Computed values

When SrB2O4 (Pbcn) is measured, the volume is 12.26 Å³/atom (293 K, diffraction). Within r2SCAN+rVV10, strontium metaborate (Pbcn) is found to have a volume of 12.1 Å3/atom.
Within DFT (r2SCAN), ScTaO4 (Cmmm) is found to have a volume of 11.9 Å3/atom.
Within DFT (r2SCAN), RbBe2Al7V2O18 (R-3m) is found to have a volume of 10.7 Å3/atom.
The (311) surface plane of Mn2Pd6B (Fm-3m) was studied in DFT (r2SCAN), where its surface energy per unit area equals 1.75 J/m^2.
TaW2Ge (P4/nmm) was studied in DFT-PBEsol, where its theoretical density equals 16.19 g/cm³, its E_compound − E_competing phases equals 98 meV atom⁻¹ and its N(EF) equals 0.31 per eV per atom.
Within r2SCAN+rVV10, technetium(III) bromide (Pmmn) is found to have a theoretical density of 5.14 g/cm³, an E_compound − E_competing phases of 31 meV atom⁻¹ and a cohesion energy of 3.27 eV/atom.
Within DFT (r2SCAN), Ru2Ir2Cu (P-3m1) is found to have a magnetic moment of 0.00 μB per atom.
Na2ScSbSe4 (R-3m) was studied in r2SCAN+rVV10, where its magnetic moment equals 0.00 μB per atom.